Benchmark for CeTiGe (I4/mmm)

Lattice constant a: calculated: PBEsol 3.983 Å | expt.: 4.149 Å (polycrystal, X-ray powder diffraction)
Lattice constant c: calculated: PBEsol 15.75 Å | expt.: 15.909 Å (polycrystal, X-ray powder diffraction)